Simulation summary

compound & symmetry & case & functional & remark & result & experimental value \\
\hline
Si3As3N & P63/m & - & DFT (PBEsol) & doubtful: the gap is so narrow that the bands may be inverted & me* 0.29 m₀ & - \\
PdCo & R3̄m & - & DFT (PBE) & - & V/N 13 Å^3/atom & - \\
HfSTe & - & free-standing 2D crystal & DFT (PBE) & doubtful & ionization energy 4.7 eV & - \\
ZrCoBi & F-43m & - & WC & - & formation enthalpy -0.4 eV/atom & - \\
Bi₄O₄Cl₃Br & Amm2 & - & PBE+D3(BJ) & - & formation enthalpy -1.4 eV/atom & - \\
TiZr₆GeO₁₆ & C2 & (001) biaxial strain, ε = -2.4% & DFT (r2SCAN) & - & lattice parameter a 11.35 Å; lattice parameter b 4.912 Å; c-axis lattice parameter 10.20 Å; mass density 5.864 g/cc; mean nearest-neighbour distance 1.953 Å; distance from oxygen to the closest atom in its first coordination shell 1.771 Å & - \\
bcc Fe & Im-3m & - & DFT (PBEsol) & - & V/N 11 Å^3/atom & volume 11.73 Å³/atom (diffraction) \\
Sc₂ZnO₄ spinel & - & - & DFT (PBEsol) & - & V/N 12 Å^3/atom & - \\
Sn₄In₂NiPd & P3̄m1 & - & vdW-DF-C09 & - & V/N 23 Å^3/atom & - \\
Al₄Ba & I4/mmm & - & rev-vdW-DF2+U & - & DOS near EF (about ±0.2 eV) 0.265 states/eV per atom & - \\
Zn₂PdAu & Fm3̄m & - & DFT (r2SCAN) & - & V/N 15 Å^3/atom & - \\
GaIn₃O₆ & R3 & (0001) biaxial strain, ε = +3% & PBE0@PBE & - & calculated minimum direct energy gap 3.082 eV & - \\
B₂NP & R3m & - & DFT (PBE) & - & stiffness matrix element C13 68.03 GPa; stiffness matrix element C33 597.1 GPa; stiffness matrix element C44 183.1 GPa; Poisson's ratio (Voigt–Reuss–Hill average) 0.160; empirically predicted hardness HV 28.21 GPa; longitudinal sound velocity vl (polycrystalline) 12.17 km/s & - \\
Pt3Pd2Ni3Si4 & Pm & - & DFT (r2SCAN) & - & DOS near EF (about ±0.4 eV) 0.194 states/eV per atom & - \\
WMo & Cmm2 & fixed TaW cell & PW91 & - & DOS near EF (about ±0.2 eV) 0.572 states/eV per atom & - \\
Hf3VO8 & C2/m & +3% uniaxial strain along [010] & DFT (PBEsol) & - & maximum distance from Hf to its first-shell neighbors 2.130 Å; average strain perpendicular to the loading direction -1.025 % & - \\